Simulation summary

PdAgAuIn in #156, at the lattice parameters of PdAgCuIn | DFT-PBE | mean NN distance 2.738 Å | avg. NN distance at the Au site (12 neighbors) 2.926 Å
TiO2(B) in C2/m, +1.2% uniaxial strain along [010] | DFT-PBEsol | computed minimum vertical band gap 2.866 eV [observed: unstrained TiO2 (anatase, I41/amd): smallest direct gap 3.5 eV]
MnP-type platinum monosilicide | SevenNet-l3i5 (machine-learned potential) | incompressibility 156 GPa
Ta2W3VC6 in Cm | PET-OMat-S (machine-learned potential) | incompressibility 329 GPa
anatase-type tin(IV) oxide | DFT-PBE | mean high-frequency relative permittivity 4.193 | direction-averaged n(0) 2.048 [observed: SnO2 (P42/mnm): refractive index 2 (mean index); SnO2 (rutile, P42/mnm): electronic permittivity 3.9]
Zr3W2Si3 in #193 | DFT-PBEsol | volume per atom 17 Å3/atom
Pd3Nb2Se8 in #55, -1% biaxial strain parallel to (001) | DFT-r2SCAN | volume per atom 23 Å3/atom
TiTa in #65, under uniaxial strain of +2.4% in the [100] direction, other dimensions fixed | CHGNet 0.3.0 (machine-learned potential) (remark: without LO-TO splitting) | ω_max(Γ) 132 1/cm
PdNi2 in #194, P = 7.5 GPa | DFT (LDA) | computed energy gap 0.0 eV
magnetite (triiron tetraoxide), P = 4 GPa | PET-OMat-S (machine-learned potential) | volume per atom 10 Å3/atom [observed: Fe3O4 (Fd-3m) at ambient pressure: volume 10.57 Å³/atom (293 K, diffraction)]
Fe2Pt3Pd3 in P4mm | DFT-PBEsol | magnetic moment per atom 1.1 μB/atom
ordered AlP0.5Sb0.5 in #123 | WC | formation energy per atom 0.0 eV atom⁻¹
InSbOF5 in #12 | SevenNet-0 (machine-learned potential) | min. optical phonon freq. at Γ (imag. as negative) 29.14 1/cm
RuTa3O8 in #8, P = 6 GPa | DFT-r2SCAN | cell length a 12.28 Å | length of lattice vector b 3.991 Å | lattice constant c 6.561 Å | density ρ 8.477 g/cm3 | mean NN distance 1.914 Å | avg. NN distance at the Ru site (7 neighbors) 2.115 Å
2H-gallium(III) antimonide | DFT-r2SCAN | computed minimum vertical band gap 0.372 eV [observed: GaSb (P63mc): band gap 0.84 eV (nanostructure, monochromated valence EELS onset)]
GdGa3O6 in #12 | HSEsol | highest spin magnetic moment among all atomic sites 6.865 μ_B
Mg2GeO4 (magnesium orthogermanate) in #164 | MACE-MPA-0 (machine-learned potential) | arithmetic mean of the Voigt and Reuss shear moduli 57.10 GPa | Hill-averaged Young's modulus 145.6 GPa | elastic tensor component C11 159.9 GPa | elastic tensor component C12 72.62 GPa | elastic tensor component C13 56.80 GPa | elastic tensor component C33 308.1 GPa [observed: Mg2GeO4 (spinel, Fd-3m): shear modulus 110 GPa (single crystal, 298 K)]
HfTiV2O8 in #35, -1% biaxial strain parallel to (010) | PET-OMat-S (machine-learned potential) | volume per atom 11 Å3/atom
WP (tungsten monophosphide) in #187 | PET-OMat-S (machine-learned potential) | formation energy per atom -0.4 eV atom⁻¹
La3Si2 in #127, -1.5% biaxial strain parallel to (110) | RPBE | DOS near EF (about ±0.2 eV) 1.071 states/eV per atom
Ga2PAs in Pm, -1.2% biaxial strain in the (010) plane | HSE06@PBE | computed energy gap 1.8 eV [observed: unstrained Ga2PAs (alloy, F-43m): band gap 2.0 eV (300 K)]
SeS in C2, C2 order with 33% unlike pairs | PBEsol+D3 | formation energy per atom -0.1 eV atom⁻¹
NbMoSSe3 in P3m1, -0.5% biaxial strain in the (0001) plane | rev-vdW-DF2 | volume per atom 20 Å3/atom
Li2ZrTeO6 in #146, +1.6% biaxial strain parallel to (0001) | GW (G0W0@PBEsol) | computed minimum vertical band gap 5.125 eV